{"formula": "ordered Sn0.5Si0.5C", "sg": "R3m", "xc": "SevenNet-l3i5 (machine-learned potential)", "G_H [GPa]": 91.96, "modulus of elasticity (Hill average) [GPa]": 231.1, "c11 [GPa]": 302.3, "c12 [GPa]": 102.1, "c13 [GPa]": 66.73, "c33 [GPa]": 347.0}
{"formula": "Sn10NiCo4", "sg": "I4/mmm", "xc": "SevenNet-l3i5 (machine-learned potential)", "G_H [GPa]": 24.12, "modulus of elasticity (Hill average) [GPa]": 65.52, "c11 [GPa]": 107.9, "c12 [GPa]": 71.13, "c13 [GPa]": 52.12, "c33 [GPa]": 125.9}
{"formula": "Na2SnTeO6", "sg": "R-3", "xc": "PBEsol", "G_H [GPa]": 71.29, "modulus of elasticity (Hill average) [GPa]": 182.8, "c11 [GPa]": 261.5, "c12 [GPa]": 91.11, "c13 [GPa]": 82.49}
{"formula": "YH2Cl", "sg": "P6/mmm", "xc": "PET-OMAD-S (machine-learned potential)", "G_H [GPa]": 26.19, "modulus of elasticity (Hill average) [GPa]": 68.77, "c11 [GPa]": 127.4, "c12 [GPa]": 21.76, "c13 [GPa]": 6.76, "c33 [GPa]": 243.1}
{"formula": "Ga2TeSe", "sg": "P-3m1", "xc": "PET-OMAD-S+D3(BJ) (machine-learned potential)", "G_H [GPa]": 21.56, "modulus of elasticity (Hill average) [GPa]": 54.06, "c11 [GPa]": 85.66, "c12 [GPa]": 25.65, "c13 [GPa]": 15.26, "c33 [GPa]": 55.80}
{"formula": "AlN", "sg": "P6_3/mmc", "case": "starting from the NiAs-type structure", "xc": "PW91", "G_H [GPa]": 176.3, "modulus of elasticity (Hill average) [GPa]": 425.5, "energy relative to zinc blende [meV atom⁻¹]": 320.6, "Voigt-Reuss-Hill Poisson ratio ν_VRH": 0.207, "polycrystalline longitudinal sound velocity [km s⁻¹]": 10.98, "lab value": "AlN (P63mc): shear modulus = 131 GPa, Young's modulus = 340 GPa (ceramic, 98% AlN), Poisson's ratio = 0.24 (ceramic, 298 K, hot-pressed), longitudinal speed of sound = 10400 m/s (single crystal, thickness extensional mode)"}
{"formula": "PdVPt2Ge2Si2", "sg": "Pm", "xc": "MACE-MPA-0 (machine-learned potential)", "G_H [GPa]": 56.06, "modulus of elasticity (Hill average) [GPa]": 149.6}
{"formula": "cubic TiPbO3", "case": "relaxed from Pm-3m", "xc": "MACE-MPA-0 (machine-learned potential)", "G_H [GPa]": 89.14, "modulus of elasticity (Hill average) [GPa]": 228.8, "energy difference ΔE with respect to the P4mm phase [meV atom⁻¹]": 47.41, "Voigt-Reuss-Hill Poisson ratio ν_VRH": 0.283, "polycrystalline longitudinal sound velocity [km s⁻¹]": 6.067, "transverse elastic wave velocity in the polycrystal [km s⁻¹]": 3.335, "lab value": "TiPbO3 (P4mm): Young's modulus = 81 GPa (298 K); TiPbO3 (tetragonal perovskite, P4mm): Poisson's ratio = 0.2"}
{"formula": "GaN", "sg": "Fm-3m", "case": "at the lattice parameters of ScN", "xc": "PET-OMAD-S (machine-learned potential)", "G_H [GPa]": 61.30, "modulus of elasticity (Hill average) [GPa]": 147.9, "c11 [GPa]": 96.97, "c12 [GPa]": 77.57, "c44 [GPa]": 160.8, "Voigt-Reuss-Hill Poisson ratio ν_VRH": 0.207, "lab value": "unstrained GaN (P63mc): shear modulus = 123 GPa (isotropic average of measured elastic constants), Young's modulus = 295 GPa (nanoindentation); unstrained GaN (wurtzite, P63mc): Poisson's ratio = 0.23"}
{"formula": "Sn2C5Si", "sg": "R3m", "xc": "PET-OMAD-S (machine-learned potential)", "G_H [GPa]": 44.83, "modulus of elasticity (Hill average) [GPa]": 122.2, "c11 [GPa]": 206.9, "c12 [GPa]": 153.4, "c13 [GPa]": 69.19, "c33 [GPa]": 350.4}
{"formula": "ZnCdCa2S4", "sg": "P4/mmm", "xc": "SevenNet-l3i5 (machine-learned potential)", "G_H [GPa]": 32.40, "modulus of elasticity (Hill average) [GPa]": 82.86, "c11 [GPa]": 114.4, "c12 [GPa]": 37.83, "c13 [GPa]": 34.05, "c33 [GPa]": 121.0}
{"formula": "AlGaIn2Se6", "sg": "P-6m2", "xc": "PBEsol+D3(BJ)-ATM", "remark": "doubtful", "G_H [GPa]": 19.32, "modulus of elasticity (Hill average) [GPa]": 53.08, "c11 [GPa]": 91.25, "c12 [GPa]": 76.31, "c13 [GPa]": 40.49, "c33 [GPa]": 133.3}